Formula	Space group	Case	Method	Remark	Result	lab value
SrCaRh4Sn4	Cmmm	-	DFT-HSE06	-	DOS within ~0.2 eV of EF 0.275 states/eV per atom	-
BaMgIn2	Fm-3m	-	DFT (LDA)	-	G_VRH 4.55 GPa; Hill-averaged Young's modulus 13.15 GPa; stiffness matrix element C11 59.82 GPa; stiffness matrix element C12 29.34 GPa; stiffness matrix element C44 1.39 GPa; νH 0.445	-
YLuPAsO8	I-4m2	-	r2SCAN+D3(BJ)	-	lowest q = 0 optical phonon frequency ν_opt (minus sign if imaginary) 97.49 cm⁻¹; average ε∞ 3.270; static refractive index n(0) averaged over directions 1.808; birefringence Δn (ne − no) 0.099	-
MgBiO3	R3	-	MS0	-	mean atomic volume 12.7 A^3/atom	-
WPt2Ni	P4/mmm	-	WC	doubtful: the smearing may have much effect on the result	highest spin moment of any atom 0.000 μ_B	-
ZrTi4VN6	P3m1	-	PET-OMAD-S (machine-learned potential)	-	stiffness matrix element C44 190.8 GPa; νH 0.268; vL (polycrystal) 8.787 km/s; polycrystalline shear wave velocity 4.949 km/s; elastic-constant Debye temperature TD 772.9 K	-
HgZn4SeTe4	Cm	+1.5% biaxial strain in the (001) plane, other dimensions held	DFT-HSE06	-	lowest q = 0 optical phonon frequency ν_opt (minus sign if imaginary) 31.22 cm⁻¹	-
CaPbCdO2Br2	Cm	-	DFT-HSE06	-	calculated Eg^dir 3.966 eV	-
Sn2GeSi	R3m	+1.5% biaxial strain in the (0001) plane	DFT-HSE06	-	calculated Eg^dir 0.175 eV	-
TaVWRu	P4mm	-4.5% uniaxial strain along [110], other dimensions held	rVV10	-	calculated Eg 0.00 eV	-
K2LiYI6	R3	-	WC	doubtful: it includes the strain energy of another functional's geometry	formation enthalpy -1.80 eV atom⁻¹	-
LaScNi2Sn2	P-3m1	-	DFT (LDA)	without LO-TO splitting	maximum zone-center phonon frequency (no LO-TO splitting) 229 cm⁻¹	-
SnS2	I4/mcm	-	DFT-r2SCAN	-	lattice parameter a 6.076 Å; c lattice constant 7.349 Å; crystal density 4.475 g cm⁻³; average nearest-neighbor distance 2.396 Å; average distance d_avg from Sn to the 8 nearest atoms 3.037 Å	SnS2 (hexagonal, P-3m1): density 4.5 g/cm³
B2 FeV	-	-3% biaxial strain in the (001) plane, other dimensions held	HLE17	doubtful: the run may have ended in a false, metastable or unconverged electronic or spin state	magnetization M 0.63 μB/atom	unstrained FeV (CuZn type, Pm-3m): saturation moment per atom 0.49 μB (0 K, ordered state)
RbKMgH4	I4mm	at 10 GPa	r2SCAN+D3(BJ)	-	mean atomic volume 12.5 A^3/atom	-
NbIr3	R-3m	-	PET-OMAD-S (machine-learned potential)	-	mean atomic volume 14.6 A^3/atom	NbIr3 (Pm-3m): volume 14.72 Å³/atom (diffraction)
calcite (CaCO3)	-	at 7.5 GPa	DFT-PBEsol	-	mean atomic volume 11.2 A^3/atom	CaCO3 (R-3c) at ambient pressure: volume 12.29 Å³/atom (298 K, diffraction)
ZrVNbN3	P3m1	-	MACE-MPA-0 (machine-learned potential)	-	lowest q = 0 optical phonon frequency ν_opt (minus sign if imaginary) 97.74 cm⁻¹	-
InAl3As2Sb2	R3m	+3% biaxial strain in the (0001) plane	DFT-r2SCAN	-	E_strain 19.00 meV per atom; average in-plane stress (tensile positive) 3.519 GPa	-
Rb2CaThS4	P2/m	-	DFT-r2SCAN	-	mean atomic volume 29.2 A^3/atom	-
K2NiF4-type Rb2MgF4	I4/mmm	-	vdW-DF3-opt2	-	lowest q = 0 optical phonon frequency ν_opt (minus sign if imaginary) 82.09 cm⁻¹	-
W2Ru6AlGa3	I4mm	-	PET-MAD-S 1.6 (machine-learned potential)	-	bulk modulus B0 210 GPa	-
SnGe5	Imm2	-	DFT-PBEsol	-	formation enthalpy 0.02 eV atom⁻¹	-
Y3InS6	R3	-	r2SCAN+rVV10+SOC	-	formation enthalpy -2.04 eV atom⁻¹	-